the (1 0 0) Ba$_{4}$WO$_{7}$ surface (#15) was studied in DFT-r2SCAN, where its surface energy σ equals 0.6 J/m^2.
NiPtSi$_{2}$ (#31) was studied in DFT-r2SCAN, where its cell volume per atom equals 14 A^3/atom.
Within HSEsol, Cs$_{16}$Ag$_{7}$Bi$_{8}$GaBr$_{48}$ (#148) is found to have a volumetric mass density of 4.96 g cm⁻³.
Sr$_{2}$(AsO$_{4}$)Cl (#64) was studied in DFT-HSE06, where its calculated lowest direct bandgap equals 6.11 eV.
Within DFT-r2SCAN, a neutral Cd vacancy in Cs$_{2}$Cd$_{3}$S$_{4}$ (#72) (Cd-rich regime) is found to have a formation enthalpy of 2.1 eV.
Pr$_{3}$Si$_{2}$ (#148) was studied in DFT-PBEsol (remark: 4f moments left out), where its magnetization M equals 0.0 μB/atom.
RaSn$_{2}$Se$_{5}$ (#14) was studied in r2SCAN+rVV10, where its volumetric mass density equals 5.91 g cm⁻³ and its E$_{coh}$ equals 3.61 eV per atom.
Within DFT-HSE06, GdAg$_{14}$Cd$_{6}$GaSn$_{6}$Te$_{14}$Se$_{14}$ (#5) is found to have a calculated band gap E$_{g}$ of 0.7 eV.
löllingite-type RuAs$_{2}$ was studied in DFT-r2SCAN, where its magnetization M equals 0.0 μB/atom.
Ba6BiAl(BO3)6 (P-3m1) was studied in DFT-HSE06, where its calculated lowest direct bandgap equals 4.43 eV.
Within r2SCAN+rVV10, the (1 0 -3) Ca$_{8}$Cd$_{7}$As$_{6}$Se$_{6}$ surface (#6) (remark: may be polar) is found to have a surface energy σ of 0.7 J/m^2.
the (1 0 1) Zr$_{2}$TiN$_{4}$ surface (#62) was studied in DFT-r2SCAN, where its surface energy σ equals 1.7 J/m^2.
tetragonal YOCl (P4/nmm) was studied in an optimally tuned hybrid (PBE-based), where its tuned short-range exact-exchange mixing parameter equals 25.9 % and its spread of the WF selected for tuning equals 1.27 Å².
Within DFT-r2SCAN, Hf$_{3}$ZnC$_{2}$Bi (#160) is found to have a cell volume per atom of 17 A^3/atom.
Ba$_{2}$Nd$_{2}$Tl$_{2}$H (#82) was studied in a learned potential, on a structure that the potential relaxed and DFT didn't, where its volume after relaxation with a machine-learning interatomic potential instead of DFT equals 31.67 A^3/atom, its energy of formation ΔE$_{f}$ from a machine-learned interatomic potential at the geometry optimized with that potential rather than DFT equals -0.428 eV per atom and its MLP-predicted formation energy with respect to competing phases for a structure relaxed by the MLP only, without DFT equals 73 meV atom⁻¹.
Within DFT-r2SCAN, Sc$_{2}$Si$_{2}$S$_{7}$ (#14) is found to have a volumetric mass density of 2.67 g cm⁻³, an E$_{compound}$ − E$_{competing}$ phases of 128 meV atom⁻¹ and an E$_{coh}$ of 4.75 eV per atom.
Within DFT-r2SCAN, TiRhSi (#62) is found to have a magnetization M of 0.0 μB/atom.
Within the study of a defect in HSE06 (with r2SCAN+rVV10's lattice and size correction), Se vacancy in GaAlSe3 (Cmc21) is found to have a depth of the defect donor level from the conduction band edge (HSE06 hybrid functional) of 1.75 eV and a depth of the deepest anion vacancy level from the nearest band edge (HSE06) of 0.90 eV.
Ba$_{2}$SeF$_{2}$ (#139) was studied in r2SCAN+rVV10, where its cell volume per atom equals 24 A^3/atom.
P at the S position in monoclinic Ga$_{2}$S$_{3}$ (#9) was studied in the study of a defect (r2SCAN, along one configuration coordinate), where its room-temperature linewidth of the acceptor emission band equals 0.37 eV and its Huang–Rhys parameter S of the defect center equals 10.4.
Within r2SCAN+rVV10, the (1 1 0) Rb$_{4}$NaVWO$_{4}$F$_{8}$ surface (#25) is found to have a surface energy σ of 0.3 J/m^2.
KLa$_{2}$PTe$_{2}$ (#164) was studied in r2SCAN+rVV10, where its volumetric mass density equals 4.88 g cm⁻³, its E$_{compound}$ − E$_{competing}$ phases equals 36 meV atom⁻¹ and its E$_{coh}$ equals 4.72 eV per atom.
Within DFT-r2SCAN, CoTaN2 (R-3m) is found to have a volumetric mass density of 8.98 g cm⁻³, an E$_{compound}$ − E$_{competing}$ phases of 235 meV atom⁻¹, an E$_{coh}$ of 6.15 eV per atom and a DOS at E$_{F}$ of 0.18 per eV per atom.
AlTiN$_{2}$ (#123) was studied in DFT-r2SCAN, where its volumetric mass density equals 4.74 g cm⁻³, its E$_{compound}$ − E$_{competing}$ phases equals 267 meV atom⁻¹, its E$_{coh}$ equals 5.98 eV per atom and its DOS at E$_{F}$ equals 0.25 per eV per atom.
Within DFT-r2SCAN, Sc$_{6}$Ni$_{12}$Pt$_{4}$Si$_{7}$ (#216) is found to have a bulk modulus of 181 GPa.
Within DFT-r2SCAN, WSi2 (Cccm) is found to have a magnetization M of 0.0 μB/atom.
the (1 1 0) YScRu$_{2}$ surface (#225) was studied in DFT-r2SCAN, where its E$_{vac}$ − E$_{F}$ equals 3.9 eV.
NaBTeO$_{5}$ (#33) was studied in DFT-HSE06, where its calculated band gap E$_{g}$ equals 4.4 eV.
Within DFT-r2SCAN, Li$_{3}$Hf$_{2}$ZrIr$_{3}$Si$_{3}$ (#156) is found to have a magnetization M of 0.0 μB/atom.
the (1 0 3) MgHg$_{2}$ZnSe$_{4}$ surface (#82) was studied in r2SCAN+rVV10, where its surface energy σ equals 0.5 J/m^2.
Within r2SCAN+rVV10, SrPbSe$_{2}$ (#166) is found to have a heat of formation of -1.5 eV per atom.
KLiBaCaH$_{6}$ (#216) was studied in an estimate of Ce³⁺'s light (PBEsol ΔSCF and a learned potential's force constants) (remark: in a strongly distorted host), where its estimated Stokes shift for trivalent cerium equals 0.66 eV and its estimated FWHM of each of the two Ce³⁺ emission bands at room temperature equals 413 meV.